Simulation summary

[r2SCAN+rVV10] AgInTe2 (space group I-42d): volume = 33.5 Å³/atom; vs experiment: volume 33.02 Å³/atom (diffraction)
[DFT-LDA] Heusler LiPd2Ge (space group Fm-3m): volume = 13.0 Å³/atom
[r2SCAN meta-GGA] hexagonal praseodymium sesquioxide: volume = 16.0 Å³/atom; vs experiment: Pr2O3 (P321): volume 15.40 Å³/atom (diffraction)
[optB86b-vdW] α-beryllium sulphate: volume = 11.5 Å³/atom; vs experiment: volume 11.59 Å³/atom (diffraction)
[DFT (PBEsol)] cubic CeSn3 (space group No. 221): volume = 25.0 Å³/atom; vs experiment: volume 26.14 Å³/atom (diffraction)
[DFT (PBE)] 1T-zirconium(IV) sulfide: volume = 26.5 Å³/atom
[vdW-DF3-opt2] monoclinic cerium orthophosphate (CePO4) (space group No. 14): volume = 12.5 Å³/atom; vs experiment: volume 12.45 Å³/atom (diffraction)
[r2SCAN+D4] monoclinic gold monoselenide (AuSe) (space group No. 12): volume = 24.0 Å³/atom; vs experiment: volume 23.02 Å³/atom (diffraction)